[MACE-MPA-0 (machine-learned potential)] UPtGa in P-62m: E_form = -0.6 eV/atom
[SevenNet-0 (machine-learned potential)] Mg2AuZn3 in R-3m: E_form = -0.3 eV/atom
[vdW-DF2] InSbTe2 in R-3m: E_form = -0.2 eV/atom
[SevenNet-0 (machine-learned potential)] MoWPt6Cu4 in I4/mmm: E_form = -0.3 eV/atom
[r2SCAN+SOC] Ba2IrRh3Ga10 in Cm (remark: doubtful: it includes the strain energy of another functional's geometry): E_form = -0.6 eV/atom
[GGA-PBEsol] MnCrAl2B2 in C2/m: E_form = -0.4 eV/atom
[LDA] LiCaCoH6 in F-43m (remark: doubtful: it includes the strain energy of another functional's geometry): E_form = -0.6 eV/atom
[PET-MAD-S 1.6 (machine-learned potential)] SrAu2AgZn2 in P-3m1: E_form = -0.4 eV/atom
[rev-vdW-DF2] tungsten diarsenide in Cmc21 (remark: doubtful: it includes the strain energy of another functional's geometry): E_form = 0.0 eV/atom
[r2SCAN+rVV10] Ag2TeI6 in R-3: E_form = -0.5 eV/atom
[HSE] SnPb5SeTe2S3 in Pm: E_form = -0.5 eV/atom
[r2SCAN+SOC] HfZrSbAs in P-6m2 (remark: doubtful: it includes the strain energy of another functional's geometry): E_form = -1.0 eV/atom
[GGA-PBEsol] CsFeI2Br in C2/m: E_form = -1.0 eV/atom
[HSE] NiGa3 in P42/mnm (remark: doubtful: it includes the strain energy of another functional's geometry): E_form = -0.2 eV/atom
[HSE] BaSrSnTe3 in C2: E_form = -1.4 eV/atom
[r²SCAN] Hg2ZnSTe2 in P3m1: E_form = -0.3 eV/atom
[PET-OMat-S (machine-learned potential)] Ag2ZnIn in I4/mmm: E_form = 0.0 eV/atom
[PET-OMat-S (machine-learned potential)] Ti12Mo2FeNi in Cmmm: E_form = -0.1 eV/atom
[LDA] Mg8Ag2In in Imm2 (remark: doubtful: it includes the strain energy of another functional's geometry): E_form = -0.1 eV/atom
[vdW-DF-cx] lutetium scandate in Pnma (remark: doubtful: it includes the strain energy of another functional's geometry): E_form = -3.8 eV/atom
[BLYP] copper indium sulfide in Pnma (remark: doubtful: it includes the strain energy of another functional's geometry): E_form = -0.4 eV/atom [experiment: CuInS2 (I-42d): formation enthalpy -221.7 kJ/mol]
[HSE06+D3(BJ)] Pd3NiSe8 in C2/m, free-standing 2D crystal, 1 layer (remark: doubtful: it includes the strain energy of another functional's geometry): E_form = -0.1 eV/atom
[rev-vdW-DF2] CuAl2Se3I in Cm (remark: doubtful: it includes the strain energy of another functional's geometry): E_form = -0.7 eV/atom
[HSE] Pb4STeSe2 in P21/m: E_form = -0.5 eV/atom
[MACE-MPA-0 (machine-learned potential)] Sc5Ni4Zn in P4/mmm: E_form = -0.5 eV/atom
[GAM] Ba3Ag5 in Cmcm (remark: doubtful: it includes the strain energy of another functional's geometry): E_form = 0.0 eV/atom
[HSE] Ti2Pd2In in P4/mbm (remark: doubtful: it includes the strain energy of another functional's geometry): E_form = -0.6 eV/atom
[rev-vdW-DF2] Y4AgZn in P4/mmm (remark: doubtful: it includes the strain energy of another functional's geometry): E_form = -0.2 eV/atom
[r2SCAN+D3(BJ)] gallium sesquisulfide in Cmc21, free-standing 2D crystal, 1 layer: E_form = -0.8 eV/atom
[HSE] EuNiGe3 in I4mm (remark: doubtful: it includes the strain energy of another functional's geometry): E_form = -0.5 eV/atom
[r²SCAN] TiPdNiSn in F-43m: E_form = -0.5 eV/atom
[LDA] K2SCl6 in C2/m (remark: doubtful: it includes the strain energy of another functional's geometry): E_form = -1.2 eV/atom